With r2SCAN+U, we obtain for Cr5O6F6 (C2/m) an average volume per atom of 10 Å³ per atom.
With PBEsol+DMFT at 600 K, we obtain for orthorhombic FeOCl (Pmmn, #59) (double counting: following, kelvin: 600) a magnetic-ion character at the poorer band edge in DMFT, set to 0 if gapless or if a wide band determines the gap of 33 %.
With r2SCAN+U, we obtain for tetragonal Cr2AsO6 (P42/mnm, #136) a calculated density of 5.36 g/cm³ and a density of states at the Fermi energy of 0.219 per eV per atom.
With GGA-PBE, we obtain for tetragonal PrPt2Si2 (P4/nmm, #129) (remark: 4f moments left out) a total magnetic moment per atom of 0.0 μB per atom.
With r2SCAN+U, we obtain for FeNbCl6 (C2) a calculated density of 2.83 g/cm³ and a formation energy ΔE_cp relative to the most competing phases of 30 meV per atom.
Calculations on Sc3Hg4C (Immm) with r²SCAN yield a formation energy of -0.4 eV atom⁻¹.
With r2SCAN+U, we obtain for tetragonal Cs13Fe4O17 (I4, #79) a calculated density of 4.65 g/cm³, a formation energy ΔE_cp relative to the most competing phases of 48 meV per atom and a density of states at the Fermi energy of 0.30 per eV per atom.
Calculations on triclinic ordered Au2Te0.3S0.7 (P1, #1) with HSEsol yield a formation energy of 0.0 eV atom⁻¹.
With r²SCAN, we obtain for trigonal LuCuZnAs2 (P3m1, #156) an average volume per atom of 19 Å³ per atom.
Calculations on tetragonal CaRhAs (I41md, #109) with r²SCAN yield a formation energy of -1.0 eV atom⁻¹.
With r2SCAN+U, we obtain for K2CoFeO4 (Pc) a formation energy of -1.6 eV atom⁻¹.
With r²SCAN, we obtain for TlOs2O4(PO4) (C2) a maximum magnetic moment on an individual atom of 0.90 μ_B and a spontaneous magnetization of 0.00 T.
Calculations on NiAs-type IrSn (spin polarization neglected) with r²SCAN yield a G of 62.8 GPa and a tensile modulus of 168 GPa.
With r²SCAN, we obtain for Th3Se4 (I-43d) a total magnetic moment per atom of 0.0 μB per atom.
Calculations on monoclinic KVOF3 (Cm, #8) with GGA-PBEsol yield a W (frontier d band) of 0.75 eV, a maximum hopping amplitude t_max of the frontier d bands of 0.096 eV, a dimension of the network formed by the dominant hoppings t_ij of 2 and a variation in orbital energy among the frontier d orbitals of 0.00 eV.
Calculations on orthorhombic SbBr4Cl (Cmcm, #63) with r2SCAN+D4 yield a calculated density of 3.66 g/cm³ and a formation energy ΔE_cp relative to the most competing phases of 35 meV per atom.
With r²SCAN, we obtain for orthorhombic CoRhGe2 (Pmn21, #31) an average volume per atom of 14 Å³ per atom.
Calculations on rhombohedral CoO(OH) (R3m, #160) (spin polarization neglected) with r²SCAN yield an average volume per atom of 8 Å³ per atom. Measurements on CoO(OH) (P63/mmc) find a volume of 7.77 Å³/atom (diffraction).
With r²SCAN, we obtain for cubic Na2AgSb (F-43m, #216) a total magnetic moment per atom of 0.0 μB per atom.
With r²SCAN, we obtain for tetragonal ZnGeN2 (I-42d, #122) a calculated density of 6.09 g/cm³, a formation energy ΔE_cp relative to the most competing phases of 6 meV per atom and a cohesion energy of 4.06 eV atom⁻¹.
Calculations on orthorhombic Sc2S3 (Fddd, #70) (spin polarization neglected) with r²SCAN yield a B_0 of 62 GPa.
With r²SCAN, we obtain for hexagonal Re2C (P63/mmc, #194) a B_0 of 425 GPa. In experiments on Re2C (P63/mmc), the bulk modulus is 375 GPa (single crystal, single-crystal XRD under compression).
With GGA-PBE, we obtain for orthorhombic AlSb (Cmcm, #63) a total magnetic moment per atom of 0.0 μB per atom.
Calculations on As3NS4Br2 (Cm) with r2SCAN+D4 yield a calculated smallest direct band-gap energy E_g,dir of 1.63 eV.
Calculations on triclinic CoMn2F6 (P-1, #2) with r2SCAN+U yield a formation energy of -2.7 eV atom⁻¹.
Calculations on ScZr2OsCu2 (P-3m1) with r²SCAN yield an average volume per atom of 17 Å³ per atom.
With r2SCAN+D4, we obtain for 2H-MoSe2 an average volume per atom of 21 Å³ per atom.
With r2SCAN+rVV10, we obtain for triclinic Gd6CoCl10 (P-1, #2) a total magnetic moment per atom of 0.0 μB per atom.
With r²SCAN, we obtain for cubic Rh8Cd5Sn3 (Pm-3m, #221) a calculated density of 11.11 g/cm³, a formation energy ΔE_cp relative to the most competing phases of -44 meV per atom, a cohesion energy of 4.03 eV atom⁻¹ and a density of states at the Fermi energy of 0.20 per eV per atom.
With r2SCAN+rVV10, we obtain for PbF2 (I-42m) a formation energy of -2.6 eV atom⁻¹. In the lab, PbF2 (PbCl2 type, Pnma) shows a formation enthalpy of -666 kJ/mol.
Calculations on Rb2NaBiBr6 (Fm-3m) with r2SCAN+rVV10 yield a total magnetic moment per atom of 0.0 μB per atom.
Calculations on cubic Ba2PbBiO6 (Fm-3m, #225) with r²SCAN yield a calculated density of 8.04 g/cm³, a formation energy ΔE_cp relative to the most competing phases of 11 meV per atom, a cohesion energy of 4.57 eV atom⁻¹ and a density of states at the Fermi energy of 0.08 per eV per atom.